First-principles data

According to DFT (PBEsol), AlBAs2 (No. 160) (-0.8% (0001) biaxial strain) has a shear modulus (Hill average) of 61.12 GPa, a Young's modulus (Hill average) of 151.0 GPa, an elastic constant C11 of 175.4 GPa, an elastic constant C12 of 46.48 GPa and an elastic constant C13 of 46.07 GPa. According to r2SCAN meta-GGA, Mo2CSi (No. 187) has an elastic Debye temperature of 645.0 K. At the DFT-LDA level, Nb2AsP3 (No. 8) (remark: doubtful: it includes the strain energy of another functional's geometry) shows a formation energy of -0.7 eV per atom. According to PBE0@PBE, hexagonal lithium iodate has a calculated smallest direct gap of 5.617 eV. According to DFT (PBEsol), zinc-blende ZnS (F-43m) has a calculated smallest direct gap of 2.087 eV. When ZnS (F-43m) is measured, the band gap is 3.84 eV (β, zincblende). At the optB88-vdW level, B2 GaRu (No. 221) shows a formation energy of -0.2 eV per atom. In the lab, it shows a formation enthalpy of -70.8 kJ/mol (give or take 0.024, by direct synthesis calorimetry). At the DFT (PBE) level, Zr2VCN2 (No. 156) shows a density of states within about 0.2 eV of the Fermi level of 0.406 states/eV per atom. At the EAM (force field) level, hcp silver (+1% (0001) biaxial strain) shows a volume of 17 Å³ per atom. Experimentally, unstrained Ag (P63/mmc) has a volume of 17.81 Å³/atom (diffraction). At the DFT-LDA level, Laves phase RbBi2 shows a volume of 34 Å³ per atom. At the DFT (PBE) level, MgCu2-type YPt2 shows a density of states within about 0.2 eV of the Fermi level of 0.585 states/eV per atom. According to PW91, HfNbN (P3m1) (on the lattice of HfMoN) has a density of states within about 0.2 eV of the Fermi level of 0.247 states/eV per atom and a mean Fermi velocity of 3.604 10⁵ m/s. At the DFT (PBEsol) level, MgCdTe2 (No. 156) shows a volume of 34 Å³ per atom. At the DFT (PBEsol) level, alpha-germanium telluride (-2% (0001) biaxial strain) shows a shear modulus (Hill average) of 34.34 GPa, a Young's modulus (Hill average) of 82.34 GPa, an elastic constant C11 of 107.0 GPa, an elastic constant C12 of 19.36 GPa, an elastic constant C13 of 28.84 GPa and an elastic constant C33 of 55.94 GPa. In the lab, unstrained GeTe (R3m) shows a shear modulus of 23.4 GPa (ultrasonic pulse-echo time of flight) and a Young's modulus of 50.9 GPa (resonant ultrasound spectroscopy at room temperature). According to DFT (PBEsol), w-boron nitride (9 GPa) (remark: without LO-TO splitting) has a highest zone-center phonon of 1133 cm⁻¹. When BN (hexagonal, P63/mmc) at ambient pressure is measured, the highest zone-centre phonon is 1370 cm⁻¹ (Lorentz oscillator parameters from literature infrared data). At the PBEsol on HSE06 bands + SOC level, antifluorite Li2S (Fm-3m) shows an electron mobility at 300 K (mean over directions) of 130.2 cm²/(V s). According to DFT (PBEsol), spinel lithium molybdate has a lowest optical phonon at the zone centre (negative if imaginary) of 123.5 cm⁻¹, a mean electronic relative permittivity of 3.538, a mean lattice thermal conductivity at 300 K of 1.986 W/(m K), a mean lattice thermal conductivity at 300 K with a single isotope of each element of 2.026 W/(m K), a long-wavelength refractive index (mean over directions) of 1.881 and a birefringence (extraordinary less ordinary index) of 0.000. At the GW (G0W0 from PBE) level, ZB indium phosphide (-1% (001) biaxial strain) shows a calculated smallest direct gap of 1.191 eV. Experimentally, unstrained InP (F-43m) has a band gap of 1.35 eV (300 K). According to DFT (PBEsol), B2 HfOs has a Poisson's ratio (Hill average) of 0.280, a longitudinal speed of sound in a polycrystal of 4.754 km/s, a transverse speed of sound in a polycrystal of 2.629 km/s, an elastic Debye temperature of 341.3 K and a mean Fermi velocity of 8.226 10⁵ m/s. According to PBE0, PbGe3O8 (Immm) has a calculated band gap of 2.9 eV. At the HSE06@PBE level, GaAl3Sb4 (P3m1) shows a calculated smallest direct gap of 1.067 eV. At the r2SCAN meta-GGA level, Hf3CN2 (P-3m1) shows a lattice constant a of 3.233 Å, a lattice constant c of 7.894 Å, a density of 13.37 g/cm³ and a mean distance to the nearest neighbour of 2.262 Å. At the DFT (PBEsol) level, TiAgGa2 (P3m1) (on the lattice of TiAgAl2) shows a density of states within about 0.2 eV of the Fermi level of 0.819 states/eV per atom, a mean Fermi velocity of 2.604 10⁵ m/s, a Drude plasma energy (mean over directions) of 3.892 eV, a Drude plasma energy (in the basal plane) of 4.224 eV, a Drude plasma energy (along c) of 3.123 eV and a resistivity times mean free path, ρλ (mean over directions) of 11.43 10⁻¹⁶ Ω m². According to DFT (PBEsol), rutile MgF2 (P42/mnm) (at 6 GPa) has a shear modulus (Hill average) of 45.29 GPa, a Young's modulus (Hill average) of 121.5 GPa, an elastic constant C11 of 152.7 GPa, an elastic constant C12 of 134.9 GPa and an elastic constant C13 of 86.51 GPa. Experiment gives MgF2 (P42/mnm) at ambient pressure a shear modulus of 53.9 GPa, a Young's modulus of 137 GPa, a C12 of 90 GPa (298 K, ultrasonic pulse superposition) and a C13 of 62 GPa (single crystal). Experiment gives MgF2 (tetragonal, P42/mnm) at ambient pressure a C11 of 137 GPa (single crystal, 298 K). According to r2SCAN meta-GGA, NbTaCo6 (P-6m2) has a formation energy of 0.0 eV per atom.